{"compound": "SnCuO2", "space_group": "P4mm", "system": "sheet, 1 layer", "method": "vdW-DF-cx", "formation energy [eV atom⁻¹]": -0.78}
{"compound": "B11 TiAg", "space_group": "P4/nmm", "method": "MACE-MPA-0 (machine-learned potential)", "formation energy [eV atom⁻¹]": -0.07, "measured": "formation enthalpy = -3.199 kJ/mol, or -0.01658 eV/atom (powder, direct synthesis calorimetry)"}
{"compound": "PdNiGeSi", "space_group": "Pmn2₁", "method": "LDA", "remark": "doubtful: it includes the strain energy of another functional's geometry", "formation energy [eV atom⁻¹]": -0.44}
{"compound": "Pb₂ZrTiO₆ (lead zirconium titanium oxide)", "space_group": "Pmm2", "method": "MACE-MPA-0 (machine-learned potential)", "formation energy [eV atom⁻¹]": -2.52}